{"formula": "WS3", "sg": "P-421m", "xc": "PBE+D3(BJ)", "volume [Å³/atom]": 30.0}
{"formula": "tetragonal In3As2Sb", "sg": "I-4m2, tetragonal", "xc": "PBEsol", "volume [Å³/atom]": 30.3}
{"formula": "Hf3GeO8", "sg": "P-4m2", "xc": "PET-OMat-S (machine-learned potential)", "volume [Å³/atom]": 11.1}
{"formula": "tetragonal Ni-Cu-Al compound NiCuAl2", "sg": "P4/mmm, tetragonal", "xc": "PBE", "volume [Å³/atom]": 12.7}
{"formula": "HfSnO4", "sg": "Cmmm", "case": "+0.8% biaxial strain in the (100) plane", "xc": "PET-OMat-S (machine-learned potential)", "volume [Å³/atom]": 12.8}
{"formula": "tetragonal Fe4CoB2Si", "sg": "I4/mcm, tetragonal", "xc": "PBE", "volume [Å³/atom]": 9.6}
{"formula": "trigonal GeTi3O8", "sg": "P312, trigonal", "case": "uniaxial strain ∥ [0001]: -4.5%", "xc": "PET-OMat-S+D3(BJ) (machine-learned potential)", "volume [Å³/atom]": 22.1}
{"formula": "L12 PdCo3", "xc": "PBEsol", "volume [Å³/atom]": 11.6}
{"formula": "B1 TiC", "xc": "AM05", "volume [Å³/atom]": 9.9, "lab value": "volume = 10.13 Å³/atom (diffraction)"}
{"formula": "tetragonal SrHfO3 (strontium hafnium oxide)", "sg": "P4mm, tetragonal", "xc": "PBEsol", "volume [Å³/atom]": 13.8}
{"formula": "tetragonal Ta-Mo-In compound TaMoIn6", "sg": "P4/mmm, tetragonal", "case": "biaxially strained by +0.5% in the (100) plane", "xc": "SevenNet-l3i5 (machine-learned potential)", "volume [Å³/atom]": 20.7}
{"formula": "Al2SeS", "sg": "P-6m2", "case": "+4.5% biaxial strain in the (0001) plane", "xc": "PBEsol+D3(BJ)", "volume [Å³/atom]": 23.3}
{"formula": "monoclinic InGa2AlSb4 (indium gallium aluminum antimonide)", "sg": "Cm, monoclinic", "xc": "PBE", "volume [Å³/atom]": 31.6}
{"formula": "monoclinic La2YScO6 (lanthanum yttrium scandium oxide)", "sg": "Pm, monoclinic", "xc": "PBE", "volume [Å³/atom]": 16.9}
{"formula": "trigonal PbAl2SiO6", "sg": "P-3m1, trigonal", "xc": "LDA", "volume [Å³/atom]": 10.9}
{"formula": "orthorhombic PtNiSi2 (platinum nickel silicide)", "sg": "Pmn21, orthorhombic", "case": "biaxially strained by -1.6% in the (100) plane", "xc": "MACE-MPA-0 (machine-learned potential)", "volume [Å³/atom]": 13.7}